Computed values

Compound & Space group & Case & Theory & Remark & Result & experiment \\
\hline
Ir4N & Pm-3m & on the lattice of Co4N & PBEsol & - & minimum optical phonon frequency ω_min at the Γ point (imaginary modes negative) -170.7 1/cm & - \\
Cs2H2SSe & Pm, no. 6 & - & rSCAN & doubtful: it includes the strain energy of another functional's geometry & formation enthalpy -0.87 eV per atom & - \\
LiInGeF6 & P312, no. 149 & - & PET-MAD-S 1.6 (machine-learned potential) & - & formation enthalpy -2.66 eV per atom & - \\
aluminum antimonide & - & -1% uniaxial strain parallel to [111] & HSE06 & - & calculated lowest direct bandgap 2.165 eV & unstrained AlSb (zincblende, F-43m): smallest direct gap 2.3 eV (295 K, critical point E0, electroreflectance) \\
2H-copper aluminum oxide & P63/mmc, no. 194 & -2% biaxial strain parallel to (11-20) & r2SCAN & without LO-TO splitting & maximum zone-center phonon frequency (no LO-TO splitting) 895 1/cm & unstrained CuAlO2 (delafossite 3R, R-3m): highest zone-centre phonon 773 cm⁻¹ (powder, 300 K, Raman spectroscopy) \\
zircon-type lutetium phosphate & I41/amd, no. 141 & -1.5% uniaxial strain parallel to [001] & PBEsol & - & average volume per atom 11.4 Å^3/atom & unstrained LuPO4 (I41/amd): volume 11.44 Å³/atom (298 K, diffraction) \\
rock-salt titanium carbide & - & -1.5% uniaxial strain parallel to [001] & HSE06 & - & N(E) within ~0.2 eV of EF 0.096 states/eV per atom; E(ε) − E(0) 3.533 meV/atom; uniaxial stress (tension positive) -8.001 GPa & - \\
Lu3Bi2SbO6 & C2/m, no. 12 & - & optPBE-vdW & - & ΔH_mix relative to LuBiO2 (R-3m) and LuSbO2 (R-3m) 0.015 meV/atom & - \\
ScHf2Ir3 & P4/mmm, no. 123 & - & r²SCAN+SOC & - & formation enthalpy -1.02 eV per atom & - \\
MnRe3Ga4Si4 & I4mm, no. 107 & +3% uniaxial strain parallel to [110] & PET-MAD-S 1.6 (machine-learned potential) & - & E(ε) − E(0) 10.31 meV/atom; uniaxial stress (tension positive) 8.325 GPa & - \\
ordered GaAs0.8Sb0.2 & R3m, no. 160 & under 6 GPa & r2SCAN & without LO-TO splitting & maximum zone-center phonon frequency (no LO-TO splitting) 297 1/cm & - \\
RbLiGeF6 & P312, no. 149 & at the lattice parameters of CsLiGeF6 & r2SCAN & - & minimum optical phonon frequency ω_min at the Γ point (imaginary modes negative) 50.83 1/cm; mean electronic dielectric constant ε∞ 1.803; isotropically averaged refractive index n(λ → ∞) 1.343; birefringence (ne − no) -0.003 & - \\
InAl2GaBAs5 & Cm, no. 8 & +2% biaxial strain parallel to (001) & r2SCAN & - & minimum optical phonon frequency ω_min at the Γ point (imaginary modes negative) 58.83 1/cm & - \\
Zn2AlPN4 & I-4, no. 82 & - & PBEsol & without LO-TO splitting & maximum zone-center phonon frequency (no LO-TO splitting) 883 1/cm & - \\
NaTlO2 & R3m & - & SOGGA & - & electron effective mass m* 0.23 m_e & - \\
Mg5Sc3 & I4/mmm, no. 139 & - & vdW-DF2 & - & average volume per atom 23.0 Å^3/atom & - \\
K2AgSb & Cmcm, no. 63 & - & B3PW91 & - & average volume per atom 35.4 Å^3/atom & K2AgSb (C2221): volume 33.97 Å³/atom (diffraction) \\
ordered Mo0.5W0.5O2Cl2 & Pm, no. 6 & - & LDA & - & average volume per atom 22.2 Å^3/atom & - \\
RbK2F3 & Immm, no. 71 & - & r2SCAN & - & mean electronic dielectric constant ε∞ 1.941; isotropically averaged refractive index n(λ → ∞) 1.393 & - \\
RuPt2RhAl2 & P-4m2, no. 115 & - & PBEsol & - & N(E) within ~0.2 eV of EF 1.076 states/eV per atom; unscreened plasma energy averaged over polarisation directions 4.707 eV; ab-plane unscreened plasma frequency 5.348 eV; intraband plasma energy for polarisation parallel to the c axis 3.043 eV; directionally averaged resistivity–mean free path product 8.954 10⁻¹⁶ Ω m²; product of resistivity and electron mean free path in the ab plane 7.130 10⁻¹⁶ Ω m² & - \\
Ti2Nb2CN3 & Amm2, no. 38 & - & BEEF-vdW & doubtful: it includes the strain energy of another functional's geometry & formation enthalpy -0.92 eV per atom & - \\
LaInSc2Te2 & P4mm, no. 99 & - & LDA & - & N(E) within ~0.4 eV of EF 0.893 states/eV per atom & - \\
Y2ZrN3 & P-3m1, no. 164 & under 16 GPa & HSE12s & - & calculated band gap 0.00 eV & - \\
ordered Mg0.75Hg0.25O & Pmmm, no. 47 & - & PET-OMAD-S (machine-learned potential) & - & average volume per atom 10.8 Å^3/atom & - \\
Co2NiAl3 & P4/mmm, no. 123 & at the lattice parameters of Co2PtAl3 & HSE06 & - & N(E) within ~0.2 eV of EF 0.186 states/eV per atom & - \\
MnCo2Ge & Fm-3m & +1.6% uniaxial strain along [111] & MACE-MPA-0 (machine-learned potential) & without LO-TO splitting & maximum zone-center phonon frequency (no LO-TO splitting) 232 1/cm & - \\
Cr3Si & Pm-3n & -3.6% biaxial strain in the (001) plane, other dimensions held & PET-OMat-S (machine-learned potential) & - & minimum optical phonon frequency ω_min at the Γ point (imaginary modes negative) 229.6 1/cm & - \\
Ba4MgTe5 & R-3m, no. 166 & - & mBEEF & - & formation enthalpy -1.78 eV per atom & - \\
N & P63/mmc & +3% uniaxial strain along [11-20] & HSE06+D3 & - & calculated band gap 9.21 eV & N2 (Pa-3): optical gap 8.5 eV (film, 6 K, VUV absorption) \\
ordered Sc0.375In0.375Al0.25N & P2/m, no. 10 & -1% uniaxial strain parallel to [010] & PET-OMAD-S (machine-learned potential) & - & average volume per atom 11.0 Å^3/atom & - \\
Cu2MgSiS4 & I-42m, no. 121 & - & PBEsol & - & average volume per atom 18.3 Å^3/atom & Cu2MgSiS4 (Pmn21): volume 18.83 Å³/atom (293 K, diffraction) \\
ordered SnS0.25Se0.25Te0.5 & R-3m, no. 166 & under 6 GPa & vdW-DF2 & - & average volume per atom 29.2 Å^3/atom & - \\